DFT results

YNiSi (I41md), Co substituting for Ni, 1 in 10; PBEsol; substitution energy 0.46 eV
Ir₂LaZr₂ (I4/mmm); PET-OMAD-S (machine-learned potential); elastic constant C44 14.62 GPa; νH 0.395; polycrystalline P-wave velocity 4.025 km s⁻¹; transverse acoustic velocity vT in polycrystalline form 1.680 km s⁻¹; ΘD (elastic) 201.1 K
Sr3PdSn3Bi2 (P-62m); r²SCAN+SOC; density of electronic states g(E) within roughly 0.2 eV on either side of the Fermi level 0.448 states/eV per atom
O₃SrTc(110) (C2/m), 10.4 Å film; vdW-DF3-opt1; conduction band minimum below the vacuum level 3.26 eV
Ag₅SSe₂(100) (Imm2), 6.6 Å film; LDA (remark: doubtful: it includes the strain energy of another functional's geometry); γ_surf 0.42 J/m²
Ir₂O₆Sr (P3̄1m); LDA; net magnetization 0.00 μ_B/atom
ordered In₀.₅Al₀.₅P (Cm), neutral interstitial F, 36-atom cell, from the pure elements; r2SCAN; energy of formation -2.14 eV
F₂O₉Pb₂Ti₄ (C2/m); r2SCAN; calculated largest eigenvalue gap in the neighborhood of the Fermi level 2.728 eV; calculated HOMO-LUMO gap 2.728 eV; vs experiment: optical gap 3.0 eV (at an unstated temperature, by diffuse reflectance spectroscopy)
Al₂Ti₃Zn(110) (P4/mmm), 7.9 Å film; vdW-DF2 (remark: doubtful: it includes the strain energy of another functional's geometry); γ_surf 1.39 J/m²
L12 Co₃V; r2SCAN; density of electronic states g(E) within roughly 0.4 eV on either side of the Fermi level 0.814 states/eV per atom
NbS₆Se₂W₃ (Imm2), vanadium substitutional on W (next to 6 S), 1 in 6; rVV10; substitution energy -0.16 eV
SbPS4 (C2221), Si substituting for Sb, 1 in 8; HSE06; calculated largest eigenvalue gap in the neighborhood of the Fermi level 2.040 eV; calculated HOMO-LUMO gap 0.000 eV
AuSnZr₆ (Pm3̄), Sb substitutional on Sn, 1 in 4; HSE06; density of electronic states g(E) within roughly 0.4 eV on either side of the Fermi level 0.605 states/eV per atom
Al₂As₃In₄P₃ (P3m1), Pb substitutional on Al (site 1 of 2), 1 in 8; MACE-MPA-0 (machine-learned potential); substitution energy 1.41 eV
CdMg₂O₄Zn(010) (Cm), 8.3 Å film; HISS; conduction band minimum below the vacuum level 3.08 eV
Pt₂S₃Se₅V₂ (P1), Cr substitutional on vanadium (next to 3 S and 3 Se), 1 in 4; r2SCAN; net magnetic moment of the simulation cell (spin only) 5 μB; largest single-site spin moment (m_max) 2.793 μB